First-principles data

## V2CO [R-3m], -1% biaxial strain in the (0001) plane
DFT-PBE results
total DOS at the Fermi energy: 0.516 states/eV per atom
mean magnitude of the group velocity on the Fermi surface: 4.253 10⁵ m/s
half-trace of the in-plane stress tensor (compression negative): -4.927 GPa

## WS2 [No. 164]
PBE+D3(BJ) results
cell volume per atom: 17.3 Å³/atom
lab value: WS2 (R3m): volume = 17.74 Å³/atom (diffraction)